Computed values

(110)-oriented ordered PdIn0.75Al0.25 surface in P4/mmm, 8.9 Å slab | HSE06 | E_vac − EF 4.54 eV
Fe7Co2 in P-3m1, (10-10) surface, 3.4 Å film | HSE03 | E_vac − EF 3.95 eV
(001)-oriented TiAl2 surface in I4_1/amd, 12.1 Å slab | PBEsol | E_vac − EF 4.33 eV
Ti3Ru4Zn in R-3m, (11-20) surface, 10.7 Å film | N12 | E_vac − EF 4.19 eV
Ca2AuGa in P4/mmm, (110) surface, 7.6 Å film | LDA | E_vac − EF 2.87 eV
NbW4Mo in Amm2, (010) surface, 9.5 Å film | HSE06 (remark: doubtful: the cells may differ in a second way, such as a distortion that only some of them made, so their differences needn't come from the stated change) | E_vac − EF 4.26 eV
(010)-oriented Ta3W2Mo2 surface in P-1, 6.0 Å slab | r2SCAN (remark: doubtful: a label or description may not fit the structure that was computed) | E_vac − EF 4.40 eV
rutile MoO2 in P42/mnm, (110) surface, 3.5 Å film | SCAN+rVV10 | E_vac − EF 5.72 eV [expt.: MoO2 (monoclinic distorted rutile, P21/c): work function = 5.15 eV (VLEED)]
ZrV2Te6, Bi substituting for Te (next to 2 V and 1 Zr) in a sheet, 1 in 18 | r2SCAN (remark: doubtful) | E_vac − EF 5.09 eV
Fe7Ir in I4/mmm, (100) surface, 4.0 Å film | PBEsol | E_vac − EF 4.91 eV
(010)-oriented LaRu2B2 surface in Fddd, 4.5 Å slab | r2SCAN | E_vac − EF 3.47 eV
(10-10)-oriented YRh2Sn surface in P6_3/mmc, 11.5 Å slab | r2SCAN+D3(BJ) | E_vac − EF 3.81 eV
(10-11)-oriented Pt2Ag3 surface in R-3m, 9.6 Å slab | HSE12s | E_vac − EF 4.66 eV
(010)-oriented Ba6IrO2 surface in C2/m, 6.5 Å slab | r2SCAN | E_vac − EF 2.05 eV
B2 VRu in Pm-3m, (110) surface, 10.5 Å film | HSE06 | E_vac − EF 4.62 eV
Pd4AgSn, (100) film, about 8 Å thick (on the ordered crystal's own axes), with Ni for the outermost Pd | PBEsol | E_vac − EF 4.47 eV
(001)-oriented Ta2Pt surface in I4/mmm, 12.7 Å slab | r2SCAN | E_vac − EF 4.96 eV
Sc5Ru4Pt in P4/mmm, (101) surface, 12.5 Å film | LDA | E_vac − EF 3.24 eV
CrSb3S8 in R-3m, two-dimensional structure, 1-layer | rev-vdW-DF2 | E_vac − EF 5.50 eV
(100)-oriented Ti6Ni2N surface in C2/m, 20.1 Å slab | r2SCAN | E_vac − EF 4.57 eV
(10-10)-oriented UCuGa surface in P6_3/mmc, 15.8 Å slab | LDA | E_vac − EF 4.83 eV
Sc2AlN3, (100) film, about 11 Å thick ({211} on the underlying cubic axes) | PBEsol | E_vac − EF 3.57 eV
(001)-oriented TaNbGe surface in Pnma, 16.9 Å slab | r2SCAN | E_vac − EF 4.29 eV
TiWN2 in P3m1, (11-20) surface, 4.6 Å film | PBEsol | E_vac − EF 3.69 eV
(11-20)-oriented θ-TaN surface in P-6m2, 5.9 Å slab | r2SCAN+rVV10 | E_vac − EF 4.62 eV [expt.: TaN (phase not stated): work function = 4.3 eV (film, approximate, gate metal)]
NbCo3, film, in (0001) orientation,, around 14 angstroms thick, outermost cobalt swapped out for iridium | HSEsol | E_vac − EF 5.66 eV
(110)-oriented Ti2Mo2Ru surface in I4/mmm, 4.4 Å slab | WC | E_vac − EF 4.08 eV
(001)-oriented Mn3CoSi surface in P2_13, 9.0 Å slab | PBEsol (remark: doubtful: the cells may be in different spin or electronic states, so their differences needn't come from the stated change) | E_vac − EF 4.28 eV
(110)-oriented SrZrPd2 surface in P4/mmm, 4.8 Å slab | PBEsol | E_vac − EF 2.94 eV
(101)-oriented CaPb surface in P4/mmm, 11.2 Å slab | r2SCAN | E_vac − EF 3.40 eV
Sr2PdAg, (110) film, about 13 Å thick | GAM | E_vac − EF 2.58 eV
(001)-oriented ZrCoGe surface in Pnma, 14.3 Å slab | PBEsol | E_vac − EF 3.57 eV